DFT results

1. KLaZr2O6 (space group I-42m, tetragonal): PBEsol calculated smallest valence-to-conduction band gap at the same k-point 3.720 eV
2. Ge2SbAsTe5 (space group P3m1, trigonal): GLLB-SC calculated smallest valence-to-conduction band gap at the same k-point 0.409 eV
3. B2NAs (space group R3m, rhombohedral): GFN1-xTB (tight binding) (remark: doubtful: the gap is so narrow that the bands may be crossed or inverted) calculated smallest valence-to-conduction band gap at the same k-point 0.075 eV
4. tetragonal SrTiO3 (space group I4/mcm), +0.75% biaxial strain in the (001) plane: PBEsol calculated smallest valence-to-conduction band gap at the same k-point 1.856 eV; vs observed: unstrained SrTiO3 (perovskite, I4/mcm): band gap 3.26 eV (single crystal, 3 K, optical absorption)